Calculated properties

Zn2P2S6 (C2/m) was studied in HSE06, where its calculated bandgap energy equals 3.14 eV. When it is measured, the band gap is 3.5 eV. CsYHgSe3 (Cmcm) was studied in r2SCAN+rVV10, where its magnetization M equals 0.00 Bohr magnetons per atom. Ba4N2IBr (R-3m) was studied in G0W0 from r2SCAN (with r2SCAN's spin-orbit coupling added), where its calculated spin-orbit-corrected G0W0 minimum direct gap equals 2.08 eV and its calculated E_g,dir − E_g (G0W0+SOC) equals 0.00 eV. Within r2SCAN, Sr2In (P63/mmc) is found to have a smallest principal value of ħω_p of 1.79 eV, a solar absorptance α_s (flat surface) of 47 %, a quasi-static Q_LSPR (−ε_1/ε_2) at 300 nm of 0.21, an optical reflectivity at a wavelength of 300 nm of 37 %, a visible light transmittance of a film 10 nm thick of 41 % and a variation of reflectance R with polarisation at 300 nm of 4 points. Within r2SCAN, AgAuAl2Te4 (I-4) is found to have a magnetization M of 0.00 Bohr magnetons per atom. Within r2SCAN, La3Tl4Ge (I4/mcm) is found to have a magnetization M of 0.00 Bohr magnetons per atom. Within HSE06, LiLa4CuO8 (Cmmm) is found to have an average volume per atom of 12.9 Å³ per atom. As measured, it has a volume of 12.96 Å³/atom (diffraction). K5AgBi2 (R-3m) was studied in r2SCAN+rVV10, where its electron DOS mass equals 0.16 mₑ, its effective electron mass m_n* in the direction of lowest mass equals 0.14 mₑ, its electron effective mass in the heaviest direction equals 0.18 mₑ, its vertical energy gap from the conduction band edge to the next band up equals 1.99 eV, its hole density-of-states effective mass equals 5.94 mₑ and its hole effective mass in the lightest direction equals 1.56 mₑ. B4N3F3 (P-62m) was studied in r2SCAN+rVV10, where its average volume per atom equals 9.6 Å³ per atom. Within PBE, HfMoSi (F-43m) is found to have a ΔE_f of -0.07 eV per atom. Within r2SCAN+rVV10, α-Na2MgPb is found to have a density ρ of 4.11 g/cm³, a cohesive energy of the solid of 2.03 eV per atom and a DOS at E_F of 0.02 per eV per atom. Ra2P2S6 (R-3m) was studied in r2SCAN+rVV10, where its magnetization M equals 0.00 Bohr magnetons per atom. Within r2SCAN+rVV10, AuGaS2 (R-3m) is found to have a ΔE_f of -0.49 eV per atom. Within HSE06, Cu2CdGeS4 (P-42c) is found to have a calculated lowest direct bandgap of 1.65 eV. Measurements on Cu2CdGeS4 (orthorhombic wurtzite-like, Pmn21) find a band gap of 2.05 eV (quoted from earlier experiment). Within r2SCAN, LaMgSn (I4/mmm) is found to have a magnetization M of 0.00 Bohr magnetons per atom. Within r2SCAN, CaMgPH (P3m1) is found to have a magnetization M of 0.00 Bohr magnetons per atom. Within the Bethe-Salpeter equation (on r2SCAN's bands), K2ZrS3 (C2/c) is found to have a Bethe-Salpeter binding energy E_b of the first singlet exciton of 0.658 eV, an energy separation from S_1 to the first bright excitonic state of 0.000 meV, an offset above S_1 of the lowest singlet exciton that is not optically dark of 0.000 meV, a total oscillator strength of the lowest bright exciton of 0.50 per nm³, a first bright exciton's oscillator strength in its most strongly absorbed polarisation of 1.5 per nm³ and an exciton singlet–triplet splitting of 64.3 meV. TaO2(ClO2) (P21) was studied in r2SCAN+rVV10, where its static dielectric constant κ equals 28.0. AsSCl (P21/c) was studied in rev-vdW-DF2, where its average volume per atom equals 24.0 Å³ per atom. beta-Ni3Sb (Fm-3m) (compare: mixture) was studied in RPBE, where its volume V from the Hammer–Hansen–Nørskov functional (RPBE) equals 13.42 Å³ per atom and its ΔE_f (RPBE) equals -0.075 eV per atom. Experimentally, Ni3Sb (Pmmn) has a volume of 13.02 Å³/atom (diffraction). Experimentally, Ni3Sb (δ, Pmmn) has a formation enthalpy of -75.3 kJ/mol, or -0.195 eV/atom. Within r2SCAN, Be2Al4BC3 (R-3m) is found to have a density ρ of 2.74 g/cm³, a cohesive energy of the solid of 5.20 eV per atom and a DOS at E_F of 0.169 per eV per atom. Within r2SCAN+D4, Li2BiCuI6 (R3) is found to have an average volume per atom of 34.9 Å³ per atom. Within HSE06, Cs2NiI6 (I4/mmm) is found to have a calculated lowest direct bandgap of 1.24 eV. ordered LaOBr0.5Cl0.5 (P4mm) was studied in r2SCAN, where its average volume per atom equals 20.7 Å³ per atom.